Simulation summary

DFT-LDA run on W₂VS₃Se₃ (Cm), +1.5% (100) biaxial strain finished: mean density of states in a window of roughly ±0.2 eV centred on EF = 0.383 states/eV per atom
r2SCAN meta-GGA run on Zr₃Ta₄C₇ (R3m), -1.5% (0001) biaxial strain finished: strain perpendicular to the (0001) plane = 0.911 %
SevenNet-0 (machine-learned potential) run on ordered Cd₀.₂₅Hg₀.₅Zn₀.₂₅S (Ama2) finished: Hill shear modulus = 15.11 GPa, Young's modulus (Voigt–Reuss–Hill average) = 41.31 GPa, highest Γ-point phonon frequency of the simulation cell = 283.5 cm-1, energy per atom referenced to the I4̄2m atomic arrangement = 10.19 meV atom⁻¹, Poisson's ratio from the Hill-averaged bulk and shear moduli = 0.367, vL (polycrystal) = 3.509 km/s
PET-OMat-S+D3(BJ) (machine-learned potential) run on Cd₅Mg₂S₆Se (R3m) (remark: without LO-TO splitting) finished: highest Γ-point phonon frequency = 381 cm-1
DFT (PBEsol) run on HfPtCuIn (P4₂/mmc) finished: volume per atom = 16.9 Å3/atom
HSE06 hybrid DFT run on TaSe₂ (tantalum(IV) selenide) (P2₁/c) (remark: doubtful) finished: calculated band gap Eg = 0.37 eV [expt.: TaSe2 (P63/mmc): band gap 0 eV (a metal, no gap)]
r²SCAN+SOC run on SrAg₂SeTe (P3m1), -1.5% (101̄0) biaxial strain finished: calculated band gap Eg = 0.66 eV
DFT (PBEsol) run on Fe₂Co₄AlGe (P4/nmm) finished: magnetization M = 1.32 μ_B/atom